DFT results

ordered Mg0.5Cd0.5S (Cm, monoclinic), holes / r2SCAN+SOC / maximum S²σ/τ at 300 K: 15 ×10¹⁰ W/(m K² s) / maximum S²σ/τ at 600 K: 39 ×10¹⁰ W/(m K² s) / maximum S²σ/τ at 900 K: 59 ×10¹⁰ W/(m K² s)
hafnium(IV) sulfide (R-3m, rhombohedral) / r2SCAN+rVV10 and r2SCAN / Raman shift of the strongest line: 335 cm^-1 / area percentage of the strongest Raman peak: 71 / absolute Raman scattering efficiency of the strongest line: 1900 ×10⁻⁹ per cm per sr / total Raman efficiency S_tot: 2600 ×10⁻⁹ per cm per sr / Tr(ε_∞)/3: 7.36; vs expt.: HfS2 (P-3m1): electronic permittivity 6.3 (in the basal plane, FTIR micro-reflectance)
Ba3Si2B6O16 (P-1, triclinic), for T = 600 K / DFT-r2SCAN / heat-carrier mean free path (median): 5.7 nm / median heat-carrier speed: 2.7 km/s / median lifetime of heat-carrying phonons: 2.7 ps
lanthanum diphosphide (Cc, monoclinic) / HSE06+SOC / number density of carriers of each sign without doping at 600 K: 2.8e+15 cm⁻³ / number density of carriers of each sign without doping at 900 K: 2e+17 cm⁻³